## Er2Pd2Pb (space group P4/mbm, tetragonal)
DFT-r2SCAN results
Vzz at the Pd nucleus: 11.0 ×10²¹ V/m²
electric field gradient asymmetry η at the palladium nucleus: 0.37
size of the Pd NMR quadrupolar coupling CQ: 175 MHz
frequency of the uppermost Pd NQR line: 51.3 MHz
Vzz at the Pb nucleus: 19.9 ×10²¹ V/m²
electric field gradient asymmetry η at the lead nucleus: 0.00

## BaCa2Ga4 (space group Immm, orthorhombic)
DFT-r2SCAN results
Vzz at the Ba nucleus: -3.52 ×10²¹ V/m²
electric field gradient asymmetry η at the barium nucleus: 0.70
size of the Ba NMR quadrupolar coupling CQ: 20.1 MHz
frequency of the uppermost Ba NQR line: 10.8 MHz
Vzz at the Ca nucleus: 0.79 ×10²¹ V/m²
electric field gradient asymmetry η at the calcium nucleus: 0.96

## Li2PtGa2 (space group R-3m)
DFT-r2SCAN results
Vzz at the Li nucleus: -0.08 ×10²¹ V/m²
electric field gradient asymmetry η at the lithium nucleus: 0.00
size of the Li NMR quadrupolar coupling CQ: 0.074 MHz
frequency of the uppermost Li NQR line: 0.037 MHz
Vzz at the Ga nucleus: 6.21 ×10²¹ V/m²
electric field gradient asymmetry η at the gallium nucleus: 0.00

## LiCe3(PO4)4 (space group P1, triclinic)
r2SCAN+U results
Vzz at the Li nucleus: -0.075 ×10²¹ V/m²
electric field gradient asymmetry η at the lithium nucleus: 0.37
size of the Li NMR quadrupolar coupling CQ: 0.073 MHz
frequency of the uppermost Li NQR line: 0.037 MHz

## Li3YSc2Te6 (space group C2/m, monoclinic)
r2SCAN+rVV10 results
Vzz at the Y nucleus: -0.28 ×10²¹ V/m²
electric field gradient asymmetry η at the yttrium nucleus: 0.94
Vzz at the Sc nucleus: -0.48 ×10²¹ V/m²
electric field gradient asymmetry η at the scandium nucleus: 0.15
size of the Sc NMR quadrupolar coupling CQ: 2.58 MHz
frequency of the uppermost Sc NQR line: 0.552 MHz

## Ti2Ni2GeSb (space group I-42d, tetragonal)
DFT-r2SCAN results
Vzz at the Sb nucleus: 2.14 ×10²¹ V/m²
electric field gradient asymmetry η at the antimony nucleus: 0.00
size of the Sb NMR quadrupolar coupling CQ: 28.1 MHz
frequency of the uppermost Sb NQR line: 8.44 MHz

## RaAl2Br8 (space group P2/c, monoclinic)
r2SCAN+rVV10 results
Vzz at the Ra nucleus: -10.9 ×10²¹ V/m²
electric field gradient asymmetry η at the radium nucleus: 0.85
Vzz at the Al nucleus: 0.32 ×10²¹ V/m²
electric field gradient asymmetry η at the aluminum nucleus: 0.95
size of the Al NMR quadrupolar coupling CQ: 1.15 MHz
frequency of the uppermost Al NQR line: 0.306 MHz

## C13H9BrN4 (space group Cc, monoclinic)
r2SCAN+rVV10 results
Vzz at the Br nucleus: 73.3 ×10²¹ V/m²
electric field gradient asymmetry η at the bromine nucleus: 0.07
size of the Br NMR quadrupolar coupling CQ: 547 MHz
frequency of the uppermost Br NQR line: 274 MHz

## NbFe4Sn (space group F-43m, cubic)
DFT-r2SCAN results
Vzz at the Nb nucleus: 0.00 ×10²¹ V/m²
Vzz at the Fe nucleus: -10.6 ×10²¹ V/m²
electric field gradient asymmetry η at the iron nucleus: 0.00
Vzz at the Sn nucleus: 0.00 ×10²¹ V/m²

## Pd6Au2BP (space group R-3, rhombohedral)
DFT-r2SCAN results
Vzz at the B nucleus: -0.08 ×10²¹ V/m²
electric field gradient asymmetry η at the boron nucleus: 0.00
size of the B NMR quadrupolar coupling CQ: 0.082 MHz
frequency of the uppermost B NQR line: 0.041 MHz
Vzz at the P nucleus: 4.19 ×10²¹ V/m²
electric field gradient asymmetry η at the phosphorus nucleus: 0.00

## YMg30CoO32 (space group P4/mmm, tetragonal)
r2SCAN+U results
Vzz at the Y nucleus: 1.46 ×10²¹ V/m²
electric field gradient asymmetry η at the yttrium nucleus: 0.00
Vzz at the Co nucleus: -0.146 ×10²¹ V/m²
electric field gradient asymmetry η at the cobalt nucleus: 0.00
size of the Co NMR quadrupolar coupling CQ: 1.49 MHz
frequency of the uppermost Co NQR line: 0.319 MHz

## SrSO4 (space group Pnma, orthorhombic)
DFT-r2SCAN results
Vzz at the Sr nucleus: 2.38 ×10²¹ V/m²
electric field gradient asymmetry η at the strontium nucleus: 0.08
size of the Sr NMR quadrupolar coupling CQ: 17.5 MHz
frequency of the uppermost Sr NQR line: 2.92 MHz
Vzz at the S nucleus: 1.53 ×10²¹ V/m²
electric field gradient asymmetry η at the sulfur nucleus: 0.96
lab value: field gradient asymmetry = 0.7 (for Sr, by solid-state NMR, on a powder), quadrupole coupling = 28.3 MHz (for Sr, for ⁸⁷Sr, by solid-state NMR, on a powder), field gradient asymmetry = 0.84 (for S, give or take 0.1, by solid-state NMR)

## NH4FeBP2O8(OH) (space group P2_1/c, monoclinic)
r2SCAN+U results
Vzz at the N nucleus: -0.76 ×10²¹ V/m²
electric field gradient asymmetry η at the nitrogen nucleus: 0.97
size of the N NMR quadrupolar coupling CQ: 0.378 MHz
frequency of the uppermost N NQR line: 0.375 MHz
Vzz at the Fe nucleus: -2.29 ×10²¹ V/m²
electric field gradient asymmetry η at the iron nucleus: 0.40

## BaPdZnGa2 (space group I-4m2)
DFT-r2SCAN results
Vzz at the Ba nucleus: -3.77 ×10²¹ V/m²
electric field gradient asymmetry η at the barium nucleus: 0.00
size of the Ba NMR quadrupolar coupling CQ: 21.5 MHz
frequency of the uppermost Ba NQR line: 10.8 MHz
Vzz at the Pd nucleus: 10.1 ×10²¹ V/m²
electric field gradient asymmetry η at the palladium nucleus: 0.00

## Hf2CuGa3 (space group R-3m, rhombohedral)
DFT-r2SCAN results
Vzz at the Hf nucleus: -4.24 ×10²¹ V/m²
electric field gradient asymmetry η at the hafnium nucleus: 0.00
size of the Hf NMR quadrupolar coupling CQ: 346 MHz
frequency of the uppermost Hf NQR line: 74.0 MHz
Vzz at the Cu nucleus: 2.06 ×10²¹ V/m²
electric field gradient asymmetry η at the copper nucleus: 0.00

## Sc4Zr2S9 (space group P-3c1)
DFT-r2SCAN results
Vzz at the Zr nucleus: -8.40 ×10²¹ V/m²
electric field gradient asymmetry η at the zirconium nucleus: 0.00
size of the Zr NMR quadrupolar coupling CQ: 35.7 MHz
frequency of the uppermost Zr NQR line: 10.7 MHz

## PbNi(SeO3)2 (space group Pnma, orthorhombic)
r2SCAN+U results
Vzz at the Pb nucleus: 7.50 ×10²¹ V/m²
electric field gradient asymmetry η at the lead nucleus: 0.02
Vzz at the Ni nucleus: -2.13 ×10²¹ V/m²
electric field gradient asymmetry η at the nickel nucleus: 0.17
size of the Ni NMR quadrupolar coupling CQ: 8.35 MHz
frequency of the uppermost Ni NQR line: 4.20 MHz

## Ta4CSe5 (space group C2/m)
DFT-r2SCAN results
Vzz at the C nucleus: -1.32 ×10²¹ V/m²
electric field gradient asymmetry η at the carbon nucleus: 0.40

## Ba3Sr4Sn4 (space group Immm, orthorhombic)
DFT-r2SCAN results
Vzz at the Sr nucleus: 2.98 ×10²¹ V/m²
electric field gradient asymmetry η at the strontium nucleus: 0.94
size of the Sr NMR quadrupolar coupling CQ: 21.9 MHz
frequency of the uppermost Sr NQR line: 3.38 MHz

## Li3Tl3CdBr8 (space group R-3m, rhombohedral)
r2SCAN+rVV10 results
Vzz at the Li nucleus: -0.01 ×10²¹ V/m²
electric field gradient asymmetry η at the lithium nucleus: 0.35
size of the Li NMR quadrupolar coupling CQ: 0.010 MHz
frequency of the uppermost Li NQR line: 0.005 MHz
Vzz at the Tl nucleus: -8.90 ×10²¹ V/m²
electric field gradient asymmetry η at the thallium nucleus: 0.03

## (NH4)2ReF6 (space group P-3m1, trigonal)
r2SCAN+rVV10 results
Vzz at the N nucleus: 0.28 ×10²¹ V/m²
electric field gradient asymmetry η at the nitrogen nucleus: 0.00
size of the N NMR quadrupolar coupling CQ: 0.141 MHz
frequency of the uppermost N NQR line: 0.105 MHz
Vzz at the Re nucleus: 4.10 ×10²¹ V/m²
electric field gradient asymmetry η at the rhenium nucleus: 0.00

## Na2MgSiO4 (space group Pc, monoclinic)
DFT-r2SCAN results
Vzz at the Mg nucleus: 0.33 ×10²¹ V/m²
electric field gradient asymmetry η at the magnesium nucleus: 0.33
size of the Mg NMR quadrupolar coupling CQ: 1.58 MHz
frequency of the uppermost Mg NQR line: 0.464 MHz
Vzz at the Si nucleus: -0.184 ×10²¹ V/m²
electric field gradient asymmetry η at the silicon nucleus: 0.93

## La2YRh9 (space group R-3m, rhombohedral)
DFT-r2SCAN results
Vzz at the La nucleus: -1.57 ×10²¹ V/m²
electric field gradient asymmetry η at the lanthanum nucleus: 0.00
size of the La NMR quadrupolar coupling CQ: 7.83 MHz
frequency of the uppermost La NQR line: 1.68 MHz
Vzz at the Y nucleus: 8.73 ×10²¹ V/m²
electric field gradient asymmetry η at the yttrium nucleus: 0.00

## KCrF3 (space group I4/mcm)
r2SCAN+U results
Vzz at the K nucleus: -0.179 ×10²¹ V/m²
electric field gradient asymmetry η at the potassium nucleus: 0.00
size of the K NMR quadrupolar coupling CQ: 0.261 MHz
frequency of the uppermost K NQR line: 0.131 MHz
Vzz at the Cr nucleus: -5.16 ×10²¹ V/m²
electric field gradient asymmetry η at the chromium nucleus: 0.21

## Pd6Au5Al (space group Cmmm, orthorhombic)
DFT-r2SCAN results
Vzz at the Al nucleus: -0.62 ×10²¹ V/m²
electric field gradient asymmetry η at the aluminum nucleus: 0.05
size of the Al NMR quadrupolar coupling CQ: 2.21 MHz
frequency of the uppermost Al NQR line: 0.662 MHz

## HfCu4Zn5 (space group P4/mmm)
DFT-r2SCAN results
Vzz at the Hf nucleus: 7.20 ×10²¹ V/m²
electric field gradient asymmetry η at the hafnium nucleus: 0.00
size of the Hf NMR quadrupolar coupling CQ: 587 MHz
frequency of the uppermost Hf NQR line: 126 MHz

## MgPd14Sb (space group P4/mmm, tetragonal)
DFT-r2SCAN results
Vzz at the Mg nucleus: -0.32 ×10²¹ V/m²
electric field gradient asymmetry η at the magnesium nucleus: 0.00
size of the Mg NMR quadrupolar coupling CQ: 1.52 MHz
frequency of the uppermost Mg NQR line: 0.456 MHz
Vzz at the Sb nucleus: -3.27 ×10²¹ V/m²
electric field gradient asymmetry η at the antimony nucleus: 0.00

## MnFeF4 (space group Pnc2, orthorhombic)
r2SCAN+U results
Vzz at the Mn nucleus: -2.38 ×10²¹ V/m²
electric field gradient asymmetry η at the manganese nucleus: 0.76
size of the Mn NMR quadrupolar coupling CQ: 19.0 MHz
frequency of the uppermost Mn NQR line: 5.23 MHz
Vzz at the Fe nucleus: 20.8 ×10²¹ V/m²
electric field gradient asymmetry η at the iron nucleus: 0.02

## Y2SnGe2 (space group P4/mbm, tetragonal)
DFT-r2SCAN results
Vzz at the Y nucleus: 5.69 ×10²¹ V/m²
electric field gradient asymmetry η at the yttrium nucleus: 0.36
Vzz at the Sn nucleus: -19.1 ×10²¹ V/m²
electric field gradient asymmetry η at the tin nucleus: 0.00
Vzz at the Ge nucleus: -10.9 ×10²¹ V/m²
electric field gradient asymmetry η at the germanium nucleus: 0.04

## Mg3AsN (space group R-3c, rhombohedral)
DFT-r2SCAN results
Vzz at the Mg nucleus: -4.49 ×10²¹ V/m²
electric field gradient asymmetry η at the magnesium nucleus: 0.06
size of the Mg NMR quadrupolar coupling CQ: 21.6 MHz
frequency of the uppermost Mg NQR line: 6.48 MHz
Vzz at the As nucleus: 0.37 ×10²¹ V/m²
electric field gradient asymmetry η at the arsenic nucleus: 0.00

## LiWSbO6 (space group Pbcn)
DFT-r2SCAN results
Vzz at the Sb nucleus: 5.54 ×10²¹ V/m²
electric field gradient asymmetry η at the antimony nucleus: 0.87
size of the Sb NMR quadrupolar coupling CQ: 72.7 MHz
frequency of the uppermost Sb NQR line: 19.6 MHz

## Ta6NiRu (space group Pm-3)
DFT-r2SCAN results
Vzz at the Ta nucleus: 24.0 ×10²¹ V/m²
electric field gradient asymmetry η at the tantalum nucleus: 0.70
size of the Ta NMR quadrupolar coupling CQ: 1837 MHz
frequency of the uppermost Ta NQR line: 373 MHz
Vzz at the Ni nucleus: 0.00 ×10²¹ V/m²
Vzz at the Ru nucleus: 0.00 ×10²¹ V/m²